| Compound | Symmetry | Case | Theory | Remark | Result | expt. |
|---|---|---|---|---|---|---|
| K₆ZnS₄ | P6₃mc | - | PBE | - | volume per atom 29.6 Å³ per atom | - |
| Fe₃Co₃S₈ | R3̄m | - | SevenNet-0 (machine-learned potential) | - | c44 39.48 GPa | - |
| SrFe₂ZrO₆ | P4/mmm | under 3 GPa | r2SCAN | - | magnetic moment per atom 0.51 Bohr magnetons per atom | - |
| Se | C2/m | - | PBE | doubtful | N(E) within ~0.2 eV of E_F 0.186 states/eV per atom | - |
| WMoO₄ | P6̄m2 | - | PBE+D3(BJ) | - | conduction-band effective mass 0.65 m0 | - |
| SnSb₂O₆ | R3 | uniaxial strain ε = +0.5% along [112̄0] | LDA | - | conduction-band effective mass 1.35 m0 | - |
| GaAlCO | P6₃mc | - | PBEsol | - | hole effective mass (harmonic mean over directions) 0.523 m0; G_H 91.62 GPa; Hill-averaged Young's modulus 235.7 GPa; c11 322.3 GPa; c12 124.7 GPa | - |
| MgZnTe2O8 | P2 | - | PET-OMat-S (machine-learned potential) | - | G_H 62.99 GPa; Hill-averaged Young's modulus 161.3 GPa; Poisson's ratio (Hill) 0.281; polycrystalline longitudinal elastic wave velocity v_l 6.048 km s⁻¹; polycrystalline shear wave velocity 3.339 km s⁻¹; elastic Debye temperature θ_D 489.6 K | - |
| Ga2B4N5As | P3m1 | at 1 GPa | PBE+D3(BJ) | - | relative volume variation -2.409 % | - |
| Al₃AgSn | Cm | - | SCAN | doubtful: it includes the strain energy of another functional's geometry | ΔH_f 0.10 eV atom⁻¹ | - |
| cubic SrSnO3 | Pm-3m | - | PBE | - | volume per atom 13.9 Å³ per atom | SrSnO3 (Pnma): volume 13.13 Å³/atom (diffraction) |
| MgCd5Se3Te3 | P3m1 | - | PET-OMAD-S (machine-learned potential) | - | ΔH_f -0.53 eV atom⁻¹ | - |
| HgZn | R3̄m | - | PBE | doubtful | ρ_calc 10.39 g/cc; a 3.460 angstrom; c lattice constant 12.30 angstrom; Zn-site bond length averaged over the 12 nearest neighbours 3.161 angstrom | - |
| Ge₄Si₃ | R3m | (0001) in-plane biaxial strain of -1.2% | PET-MAD-S 1.6 (machine-learned potential) | - | strain energy 3.484 meV per atom; average of the two in-plane principal stresses (tension taken as positive) -2.178 GPa | - |
| WTaGeSi₃ | P4mm | - | SCAN | doubtful: it includes the strain energy of another functional's geometry | ΔH_f -0.23 eV atom⁻¹ | - |
| Ge5Sn7 | P3m1 | - | PW91 | - | volume per atom 31.7 Å³ per atom | - |
| GaIn₃Sb₄ | Amm2 | uniaxial strain ε = +1.2% along [010] | PBEsol | - | maximum first-shell bond length around antimony 2.845 angstrom; average transverse strain -0.325 % | - |
| Hf₃ZrN₄ | Pm3̄m | - | PBEsol | - | N(E) within ~0.2 eV of E_F 0.310 states/eV per atom | - |
| zinc-blende aluminium phosphide | F4̄3m | (110) in-plane biaxial strain of -2% | PBE | - | ρ_calc 2.370 g/cc; nearest-neighbor distance averaged over all atoms 2.353 angstrom; shortest center-to-vertex distance in the Al coordination polyhedron 2.353 angstrom; maximum first-shell bond length around aluminum 2.373 angstrom; strain perpendicular to the (110) plane 1.327 % | unstrained AlP (cubic, F-43m): density 2.4 g/cm³ (300 K) |
| Co₅Ga₃Al₂ | R3̄m | - | PBE | - | density of states at the Fermi energy 0.565 states/eV per atom | - |
| Al₄Te₂SeS | P3m1 | under 4 GPa | GW (G0W0 from PBEsol) | - | computed min. direct gap 2.050 eV | - |
| Cd₂Zn₂Se₃Te | Pmm2 | shear strain of +2.4% between the [001] and [010] directions | PBE | - | computed min. direct gap 0.383 eV | - |
| WMoSe₄ | P6̄m2 | (0001) in-plane biaxial strain of +2.25% | GFN1-xTB (tight binding) | without LO-TO splitting | highest phonon wavenumber at q = 0 (without LO–TO splitting) 295 1/cm | - |
| Zn₇S₄Se₃ | R3m | ordered, space group R3m, 43% unlike pairs | PET-MAD-S 1.6 (machine-learned potential) | - | ΔH_f -0.95 eV atom⁻¹ | - |